Ga₄GeBi₂Te [I4̄2m] / r2SCAN+rVV10 / volume 29 Å³ per atom
2H delafossite AlAgO₂ / HSE06 hybrid DFT / volume 11 Å³ per atom; vs experimental value: volume 11.09 Å³/atom (diffraction)
TbS [Pm3̄m] / DFT (PBEsol) / volume 19 Å³ per atom; vs experimental value: TbS (Fm-3m): volume 20.98 Å³/atom (diffraction)
ordered Mg₀.₂₅Cd₀.₇₅Te [P4̄3m] / r2SCAN+rVV10 / volume 34 Å³ per atom
SnAu₂HgTeS₃ [Cm] / r2SCAN+rVV10 / volume 26 Å³ per atom
Bi₅Se₅S₂ [C2/m] / r2SCAN+rVV10 / volume 28 Å³ per atom
YSbTe [Pnma] / r2SCAN+rVV10 / volume 28 Å³ per atom
keatite SiO₂ / r2SCAN+rVV10 / volume 13 Å³ per atom; vs experimental value: volume 13.34 Å³/atom (diffraction)
Cu5As [Cmmm] / r2SCAN meta-GGA / volume 12 Å³ per atom
CuTl₂AsO₄ [P2₁] / r2SCAN meta-GGA / volume 17 Å³ per atom
Cd₂BaO₃ [Imm2] / r2SCANh / volume 16 Å³ per atom
La3Co4Si4 [I-43m] / r2SCAN meta-GGA / volume 18 Å³ per atom
Li2Cu7Zn3 [Fmmm] / r2SCAN meta-GGA / volume 12 Å³ per atom
AlFeNaH₆ [P312] / r2SCAN+rVV10 / volume 9 Å³ per atom
Fe₃GeTe₂ [P6₃/mmc] / r2SCAN meta-GGA / volume 20 Å³ per atom
V₂CaKF₉ [C222₁] / r2SCAN+U / volume 14 Å³ per atom